{"formula": "BaSr4Ti5O15", "sg": "P4/mmm, #123", "measured": "Ba0.2Sr0.8TiO3 (alloy, Pm-3m): smallest direct gap 3.63 eV (film, optical transmission)", "xc": "HSE", "calculated band gap with SOC [eV]": 3.28}
{"formula": "hexagonal Y(OH)3", "xc": "r2SCAN+rVV10", "shear modulus G [GPa]": 36, "E [GPa]": 95}
{"formula": "CdAs2", "sg": "I4_122, #98", "xc": "r²SCAN", "shear modulus G [GPa]": 21.9, "E [GPa]": 56.5}
{"formula": "rock-salt ThC", "sg": "Fm-3m, #225", "case": "no spin", "xc": "r²SCAN", "volume [Å^3/atom]": 19.3}
{"formula": "SrLa2Te4", "sg": "I-42d, #122", "xc": "the Wannier-Mott model (on r2SCAN's masses and permittivity)", "remark": "by the Wannier-Mott model", "calculated E_b of the optical-gap exciton [eV]": 0.04}
{"formula": "Tm3Mn3Ga2Si", "sg": "P-62m, #189", "xc": "r²SCAN", "remark": "4f moments left out", "magnetic moment per atom [μ_B/atom]": 0.00}
{"formula": "ScV2O6", "sg": "Cm, #8", "xc": "r2SCAN+U", "mass density [g/cc]": 3.99, "energy above the convex hull of competing phases [meV per atom]": 54}
{"formula": "LiMnVO4", "sg": "Cmcm, #63", "xc": "r2SCAN+U", "mass density [g/cc]": 3.71, "energy above the convex hull of competing phases [meV per atom]": -5}